Simulation summary

hafnium monosilicide (Cmmm) by PET-OMat-S (machine-learned potential) -> cell volume per atom 17.8 Å³/atom [experiment: HfSi (Pnma): volume = 16.97 Å³/atom (diffraction)]
Ti4SiC2N3 (R3m) by PET-OMat-S (machine-learned potential) -> cell volume per atom 9.6 Å³/atom
Cu2CoAl4 (P4/mmm) by WC -> cell volume per atom 13.7 Å³/atom
Y3IrCuNiAl3 (P-6) by r²SCAN -> cell volume per atom 19.0 Å³/atom
PtCuF4 (Immm), +1.5% uniaxial strain along [100] by PBEsol -> cell volume per atom 13.1 Å³/atom
La6As2P3Te (C2/m) by HSE06 -> cell volume per atom 29.1 Å³/atom
In2Ca (P63/mmc), +1.5% biaxial strain in the (11-20) plane by PET-OMat-S (machine-learned potential) -> cell volume per atom 28.4 Å³/atom
KCO2H (Cmcm), -1% biaxial strain in the (100) plane by r²SCAN -> cell volume per atom 13.5 Å³/atom
Ag5Al6 (Immm) by r²SCAN -> cell volume per atom 17.0 Å³/atom
TiIn2F6 (C2/m) by r²SCAN -> cell volume per atom 17.5 Å³/atom
Bi2GaIn (C2/m), +1.6% biaxial strain in the (001) plane by PBEsol -> cell volume per atom 27.5 Å³/atom
beta-V2O5 (P21/m), -1% biaxial strain in the (001) plane by r2SCAN+D3(BJ) -> cell volume per atom 11.1 Å³/atom [experiment: unstrained V2O5 (Pmmn): volume = 12.65 Å³/atom (diffraction)]